According to optB88-vdW, Cd5ZnSe5Te (#1) has a calculated largest gap near E_F of 0.629 eV and a calculated occupied-unoccupied gap of 0.629 eV.
In the lab, SnSSe (alloy, P-3m1) shows a band gap of 1.59 eV (nanostructure, diffuse reflectance). At the GW (G0W0 from r²SCAN) level, a neutral vacancy on the S sublattice (V_S) (site 2 of 2) in SnSSe (#160) (24 atoms/cell) shows a calculated largest gap near E_F of 1.188 eV and a calculated occupied-unoccupied gap of 1.188 eV.
According to BLYP, Mg2HgS3 (Fdd2) has a calculated largest gap near E_F of 1.809 eV and a calculated occupied-unoccupied gap of 1.809 eV.
Experimentally, undoped Ga2S3 (Cc) has a band gap of 2.8 eV. At the r²SCAN+D4 level, S-site Sb (Sb_S) (site 1 of 3) in hexagonal Ga2S3 (on 1 of 18 sublattice sites) (remark: doubtful: the moment doesn't fit the electron count, so bands are partly filled on this k-mesh) shows a calculated largest gap near E_F of 0.901 eV and a calculated occupied-unoccupied gap of 0.000 eV.